Simulation summary

Within r²SCAN, LaBiO4 (C2/c) is found to have a bulk modulus of 122 GPa. Within r²SCAN, CuAg24Sn7 (Imm2) is found to have a bulk modulus of 91 GPa. Ti5Al2Sn (Fmmm) was studied in r²SCAN, where its bulk modulus equals 113 GPa. Pt4Zn3Al (I4/mmm) was studied in r²SCAN, where its bulk modulus equals 200 GPa. Within r²SCAN, ScFePd6 (Fm-3m) is found to have a bulk modulus of 171 GPa. BiIn2GaS6 (P21/m) was studied in r²SCAN+rVV10, where its bulk modulus equals 42 GPa. Within r²SCAN+rVV10, luzonite Ga3AlAs4 (P-43m) is found to have a bulk modulus of 76 GPa. Within r²SCAN, rubidium aluminate (Fd-3m) is found to have a bulk modulus of 101 GPa. Na4Ni5O10 (P-1) was studied in r²SCAN+U, where its bulk modulus equals 122 GPa. Within r²SCAN+rVV10, rock-salt lanthanum monosulfide (Fm-3m) is found to have a bulk modulus of 88 GPa. Experiment gives LaS (Fm-3m) a bulk modulus of 89 GPa. LiPd4Au4 (I4/mmm) was studied in r²SCAN, where its bulk modulus equals 149 GPa. ZnInGaS4 (I-4) was studied in r²SCAN+rVV10, where its bulk modulus equals 47 GPa. cubic sodium sulfide was studied in r²SCAN+rVV10, where its bulk modulus equals 32 GPa. Experiment gives it a bulk modulus of 49.4 GPa (antifluorite). Within r²SCAN, BaPd2S4 (P2_1/m) is found to have a bulk modulus of 52 GPa. Within r²SCAN, half-Heusler ZrPdSn is found to have a bulk modulus of 129 GPa. ThSiTe (I4/mmm) was studied in r²SCAN, where its bulk modulus equals 76 GPa. PbZrO4 (P2/c) was studied in PBEsol, where its bulk modulus equals 140 GPa. Within r²SCAN, LaAsSe (Pnma) is found to have a bulk modulus of 68 GPa. Within r²SCAN+rVV10, LiSnSbSe3 (P3m1) is found to have a bulk modulus of 44 GPa. Within r²SCAN+rVV10, Pd2Se3 (Cmcm) is found to have a bulk modulus of 34 GPa. Within r²SCAN+rVV10, Ta2Cr (I4/mmm) is found to have a bulk modulus of 215 GPa. Within r²SCAN+rVV10, tetra-auricupride (CuAu) is found to have a bulk modulus of 168 GPa. In experiments on CuAu (alloy, Fm-3m), the bulk modulus is 163 GPa ((C11+2C12)/3 from measured elastic constants). Within r²SCAN, Ti6BN3 (P21/m) is found to have a bulk modulus of 210 GPa. Within r²SCAN+U, LiV4O10 (P-1) is found to have a bulk modulus of 55 GPa. Zr12Sn3VO32 (I-42m) was studied in r²SCAN, where its bulk modulus equals 225 GPa. stillwellite-type calcium borophosphate was studied in r²SCAN, where its bulk modulus equals 107 GPa. Within r²SCAN, Sr2Pt7Al12 (P-6) is found to have a bulk modulus of 124 GPa. Within r²SCAN, Th3Si2S (Immm) is found to have a bulk modulus of 98 GPa. Within r²SCAN+rVV10, Rb2SbBr5 (Pnma) is found to have a bulk modulus of 16 GPa. Ca10AlTi8TaSi10O50 (P-1) was studied in r²SCAN+U, where its bulk modulus equals 135 GPa. Li5GeP3 (C2/c) was studied in r²SCAN, where its bulk modulus equals 40 GPa. Within r²SCAN+rVV10, Ti8Sn (Cmcm) is found to have a bulk modulus of 112 GPa.